First-principles data

According to BLYP, Sr2HfZrO6 (No. 123) (at p = 5 GPa) has a mean electron effective mass of 0.53 electron masses.
At the PET-OMAD-S (machine-learned potential) level, Ti2PdZn (No. 123) (remark: doubtful: it relaxed to a cell whose proportions differ from the given one's by over 8%) shows a volume of 15.1 Å³ per atom.
At the PBE+D3(BJ) level, Bi2Se3 (Pnma) (+2% biaxial strain in the (100) plane) shows a lattice constant a of 11.45 Å, a lattice constant b of 4.203 Å, a lattice constant c of 11.66 Å, a density of 7.752 g/cm³, a mean distance to the nearest neighbour of 2.811 Å and a shortest distance from Bi to its first shell of neighbours of 2.746 Å. Experimentally, Bi2Se3 (Pnma) has a = 11.83, b = 4.09, c = 11.62 Å (diffraction, on the paper's own axes). Experimentally, unstrained Bi2Se3 (tetradymite, R-3m) has a density of 7.51 g/cm³.
According to DFT (PBE), CdCrTe2 (No. 8) (remark: not the ground state) has a density of states within about 0.4 eV of the Fermi level of 0.581 states/eV per atom and a largest spin moment on one atom of 4.181 μB.
At the DFT (PBE) level, InAl2P3 (No. 156) (uniaxially strained by +1% along [1-100]) shows a lattice constant a of 4.022 Å, a lattice constant c of 9.790 Å, a density of 3.190 g/cm³, a mean distance to the nearest neighbour of 2.408 Å, a shortest distance from Al to its first shell of neighbours of 2.367 Å and a longest distance from Al to its first shell of neighbours of 2.437 Å.
At the PBE+D4 level, LaInGa (No. 187) ((10-10)-plane biaxial strain: +1.5%) shows a density of states within about 0.2 eV of the Fermi level of 0.553 states/eV per atom and a mean Fermi velocity of 4.958 10⁵ m/s.
According to DFT (PBE), rutile MgF2 (P42/mnm) (+1.6% biaxial strain in the (001) plane, other dimensions held) has a lowest optical phonon at the zone centre (negative if imaginary) of 103.9 cm⁻¹ and a mean electronic relative permittivity of 1.965. Measurements on unstrained MgF2 (rutile, P42/mnm) find an electronic permittivity of 1.9.
At the DFT (PBE) level, Nowotny–Juza LiZnP (biaxially strained by +2% in the (001) plane, cell otherwise fixed) shows a mean distance to the nearest neighbour of 2.518 Å, a shortest distance from Zn to its first shell of neighbours of 2.518 Å and a longest distance from Zn to its first shell of neighbours of 2.518 Å.
According to GFN1-xTB (tight binding), InGa5P5As (No. 156) (uniaxially strained by +2% along [0001]) has an energy relative to the unstrained cell of 3.344 meV/atom and a uniaxial stress, positive in tension of 2.316 GPa.
At the DFT (PBEsol) level, Ba2TaZrO6 (No. 123) (at p = 2.5 GPa) shows a lattice constant a of 4.106 Å, a lattice constant c of 8.241 Å, a density of 7.682 g/cm³, a mean distance to the nearest neighbour of 2.210 Å, a shortest distance from O to its first shell of neighbours of 2.009 Å and a longest distance from O to its first shell of neighbours of 2.111 Å.
According to DFT (LDA), a free-standing 2D crystal of Tl4O3 (ε_biax = -2% in plane) has an ionization potential of 4.66 eV.
According to GFN1-xTB (tight binding), wurtzite AlAs (P63mc) has a lowest optical phonon at the zone centre (negative if imaginary) of 38.22 cm⁻¹.